DFT results

When W3HfS8 (space group P-6m2) (-3% biaxial strain in the (0001) plane) is calculated with DFT (PBE), the electronic DOS in a window of about ±0.4 eV centered on the Fermi energy is 0.123 states/eV per atom. We ran HSE03 on CuAu-ordered CuInS2 (uniaxial [100] strain of +1%) and found that its calculated band gap is 0.9 eV. Experiment gives unstrained CuInS2 (chalcopyrite, I-42d) a band gap of 1.5 eV. We ran PET-OMat-S (machine-learned potential) on ordered Ba1.5Sr0.5Bi (space group Immm, orthorhombic) ((010) in-plane biaxial strain of -1.5%) and found that its average volume per atom is 44 Å^3/atom. We ran DFT (PBEsol) on ordered ZnSn0.5Ge0.5O3 (space group R3, rhombohedral) ((0001) in-plane biaxial strain of -1.6%) and found that its energy relative to the unstrained structure is 7.117 meV atom⁻¹ and its mean in-plane stress σ∥ (positive = tensile) is -6.635 GPa. When ordered MnS0.5Se0.5 (space group P4mm, tetragonal) ((001) in-plane biaxial strain of +0.5%) is calculated with DFT (LDA), the highest spin moment of any atom is 3.675 Bohr magnetons. We ran DFT (r2SCAN) on Ni3Pd (space group Pm-3m, cubic) (constrained to the PdPt3 lattice) and found that its magnetization M is 0.7 μB/atom. In the lab, unstrained Ni0.75Pd0.25 (alloy, Fm-3m) shows a saturation moment per atom of 0.59 μB. We ran DFT (LDA) on ordered NbW0.5Mo0.5S4 (space group Cm, monoclinic) (uniaxial [001] strain of -3%) and found that its average volume per atom is 17 Å^3/atom. We ran DFT (r2SCAN) on ordered Hf0.25Zr0.25Ti0.5O2 (space group P-4m2, tetragonal) and found that its average volume per atom is 13 Å^3/atom. When NaMnBi (space group P4/nmm, tetragonal) ((110) in-plane biaxial strain of +0.75%) is calculated with DFT (r2SCAN), the magnetization M is 0.0 μB/atom. We ran DFT (PBE) on ordered Mg0.75Zn0.25O (space group P-43m, cubic) ((001) in-plane biaxial strain of -0.5%) and found that its energy relative to the unstrained structure is 0.230 meV atom⁻¹ and its mean in-plane stress σ∥ (positive = tensile) is -0.531 GPa. When CuInHfTiO6 (space group R3, rhombohedral) is calculated with DFT (r2SCAN), the calculated smallest direct gap is 1.315 eV. When HfPtS4 (space group P2/m, monoclinic) (uniaxial [001] strain of -1.5%) is calculated with MACE-MPA-0+D3(BJ) (machine-learned potential) (remark: without LO-TO splitting), the highest optical phonon frequency at Γ is 343 cm-1.